Computed values

According to PBEsol+SOC, NiCoAl4 (P3m1) has a largest spin moment on one atom of 0.627 μB and a largest orbital moment on one atom, in size of 0.028 μB. At the HSE06 level, TiGa2InP4 (P-42m, No. 111) shows a largest spin moment on one atom of 0.847 μB. At the PBE+U level, Gd3Si2P4 (C2/c, No. 15) shows a largest spin moment on one atom of 6.990 μB. At the PBEsol level, GaIrCaSrO6 (Cm, No. 8) (under uniaxial strain of +2% in the [001] direction, other dimensions fixed) shows a largest spin moment on one atom of 0.928 μB, an energy relative to the unstrained cell of 3.883 meV/atom and a uniaxial stress, positive in tension of 5.707 GPa. According to HSE06, EuAgTeF (P4/nmm) has a largest spin moment on one atom of 6.722 μB. According to HSE06, ScTi2FeO6 (R3) (remark: doubtful) has a largest spin moment on one atom of 3.677 μB. At the HSE06 level, GdSH (P4/nmm, No. 129) shows a largest spin moment on one atom of 6.864 μB. According to PBEsol+U, CrLaCl2F4 (I4/mmm, No. 139) (ferromagnetic (101) sheets with alternating magnetization) has a largest spin moment on one atom of 2.891 μB. At the PBEsol+SOC level, Zr2Pr2O5S2 (I4/mmm, No. 139) (at 7.5 GPa) shows a largest spin moment on one atom of 1.837 μB and a largest orbital moment on one atom, in size of 1.907 μB. At the HSE06 level, MgMn2Hg2Te5 (Cm) (spins ferromagnetic) shows a largest spin moment on one atom of 4.508 μB. According to PBEsol, NiSr3O4 (R-3c, No. 167) has a largest spin moment on one atom of 1.251 μB. According to optB88-vdW, Sr2NiO4 (Fd-3m) has a largest spin moment on one atom of 1.964 μB. According to r²SCAN, Ba6Ni5O15 (R32) (-1% biaxial strain in the (10-10) plane) has a largest spin moment on one atom of 1.618 μB, an energy relative to the unstrained cell of 2.182 meV/atom and a mean in-plane stress, positive in tension of -2.297 GPa. According to PBEsol, NiZrO3 (R-3) has a largest spin moment on one atom of 1.517 μB. According to SCAN+rVV10, Mn2O3 (R-3, No. 148) (ε_biax = -2% in the (0001) plane) has a largest spin moment on one atom of 4.644 μB. In experiments on unstrained Mn2O3 (Pbca), the ordered moment is 4.2 μB (for Mn, 2 K, neutron powder diffraction). According to HSE06, FeMnCsO6 (P312, No. 149) has a largest spin moment on one atom of 2.885 μB.